DFT results

| crystal | symmetry | case | theory | remark | result | measured |
|---|---|---|---|---|---|---|
| gamma-N | - | at 2 GPa | HSE06+D3 | doubtful: two programs disagree under rVV10 | a-axis lattice constant 3.669 Å; min. N–1NN distance 1.101 Å; maximum first-shell bond length around nitrogen 1.101 Å; relative volume change -21.18 % | - |
| Ca3CdF4Cl4 | Pm | - | HSE06+D3(BJ) | - | calculated bandgap 5.70 eV | - |
| MgGd3O | No. 221 | - | PBEsol | not the ground state | D_calc 7.585 g/cc; avg. NN distance r_NN 2.611 Å; a-axis lattice constant 4.822 Å; average distance from the Gd site to its 2 nearest neighbors 2.411 Å | - |
| Sr2MgMoO6 | I4/m | - | HSE06 | - | D_calc 5.313 g/cc; avg. NN distance r_NN 2.058 Å; a-axis lattice constant 5.552 Å; c-axis lattice parameter 7.939 Å; average distance from the Mg site to its 6 nearest neighbors 2.065 Å | a = 5.571, c = 7.923 Å (298 K, neutron powder diffraction) |
| CuSn2Sb | No. 166 | - | HSE06 | doubtful: it includes the strain energy of another functional's geometry | ΔH_f 0.15 eV/atom | - |
| wurtzite InSb | - | +1.5% uniaxial strain along [0001], other dimensions held | PBE0 | - | calculated bandgap 0.83 eV | unstrained InSb (zincblende, F-43m): band gap = 0.17 eV (300 K) |
| Ag2AlGaO4 | No. 164 | 1 + 1 superlattice | DD-PBE0 | - | calculated bandgap 2.41 eV | - |
| Ta2MoCO2 | No. 6 | on the lattice of Ta2MoCN2 | PBEsol | - | calculated bandgap 0.00 eV | - |
| TaW4 | R-3m | - | r2SCAN | - | V/N 16.2 Å³ per atom | - |
| beta-InSe | No. 194 | +2% uniaxial strain along [1-100], other dimensions held | HSE06+D3 | - | calculated bandgap 1.10 eV | unstrained InSe (P63/mmc): band gap = 1.34 eV (single crystal, 17 K, optical absorption edge) |
| TeO3 | No. 52 | - | HSE06 | doubtful: it includes the strain energy of another functional's geometry | ΔH_f -0.82 eV/atom | TeO3 (R-3c): formation enthalpy = -348 kJ/mol (298 K) |
| RbCuTe | P-6m2 | - | GW (G0W0@PBEsol) | - | calculated direct band gap 1.351 eV | - |
| TeSe2 | No. 166 | +2% biaxial strain in the (0001) plane | HSE06+D3(BJ) | - | calculated direct band gap 0.264 eV | - |
| CaAuLi | No. 8 | - | OFR2 | doubtful: the cell isn't fully relaxed | calculated bandgap 0.00 eV | CaAuLi (Pnma): band gap = 0 eV (metallic, no gap) |
| Li4Mg3ZnAs4 | No. 215 | - | MN12-L | - | hole effective mass (harmonic mean over directions) 0.331 mₑ | - |
| Os2AlInO8 | No. 2 | - | LDA | - | net spin moment 0.04 μB/atom | - |
| ScTe | No. 194 | -0.8% biaxial strain in the (0001) plane | r2SCAN | - | a-axis lattice constant 4.098 Å; c-axis lattice parameter 13.87 Å; D_calc 5.683 g/cc; avg. NN distance r_NN 2.913 Å; min. Te–1NN distance 2.893 Å; maximum first-shell bond length around tellurium 2.974 Å | unstrained ScTe (P63/mmc): a = 4.097, c = 13.602 Å (293 K, diffraction); unstrained ScTe (hexagonal, P63/mmc): density = 5.65 g/cm³ (298 K) |
| Al3PAs2 | I-4m2 | - | SG4 | - | incompressibility 79 GPa | - |
| WRu2Co | No. 123 | - | PET-OMat-S (machine-learned potential) | - | elastic constant C44 203.2 GPa; Poisson's ratio (Voigt–Reuss–Hill average) 0.271; longitudinal sound speed in the polycrystalline material 5.907 km/s; polycrystalline transverse sound velocity 3.313 km/s; Debye temperature Θ_D from the average sound velocity 461.2 K | - |
| Cd6ZnS7 | No. 160 | - | AM05 | - | hole effective mass (harmonic mean over directions) 0.345 mₑ | - |
| ZrWMoN2 | No. 9 | - | MACE-MPA-0 (machine-learned potential) | - | Hill shear modulus 79.57 GPa; E_VRH 214.5 GPa; Poisson's ratio (Voigt–Reuss–Hill average) 0.348; longitudinal sound speed in the polycrystalline material 5.616 km/s; polycrystalline transverse sound velocity 2.714 km/s; Debye temperature Θ_D from the average sound velocity 393.8 K | - |
| NbWS2Te2 | No. 156 | - | r²SCAN+rVV10 | without LO-TO splitting | highest Γ-point phonon frequency 377 cm-1 | - |
| Ag2CoSnS4 | I-42m | -1.6% biaxial strain in the (100) plane | PBEsol | - | V/N 21.2 Å³ per atom | - |
| LiSO3F | C2/m | -0.75% biaxial strain in the (001) plane | r²SCAN+D3(BJ) | - | V/N 12.2 Å³ per atom | unstrained LiSO3F (C2/m): volume = 13.50 Å³/atom (diffraction) |
| HfTiN2 | R-3m | - | HISS | - | calculated bandgap 0.00 eV | - |
| InGa2P3 | No. 119 | - | DD-RSH-CAM | - | calculated bandgap 1.99 eV | - |
| SiC | No. 44 | +1.6% biaxial strain in the (100) plane, other dimensions held | r2SCAN | - | avg. NN distance r_NN 1.787 Å; min. Si–1NN distance 1.907 Å; maximum first-shell bond length around silicon 1.950 Å | - |
| Sr2PdAgN | P4/mmm | - | PBEsol+DMFT | - | calculated bandgap 0.00 eV | - |
| CsK2BiF6 | No. 146 | - | CAM-B3LYP | - | calculated bandgap 9.20 eV | - |
| VP4 | No. 12 | - | PET-OMat-S (machine-learned potential) | - | incompressibility 103 GPa | - |
| ZrNi2Cu3 | No. 191 | - | r²SCAN+rVV10 | - | DOS near E_F (about ±0.2 eV) 0.528 states/eV per atom | - |
| Rb2HfCl2I4 | C2/m | +1% uniaxial strain along [100], other dimensions held | r2SCAN | - | total energy per atom referenced to zero strain 0.279 meV atom⁻¹; longitudinal stress in uniaxial tension (+) or compression (−) 0.226 GPa | - |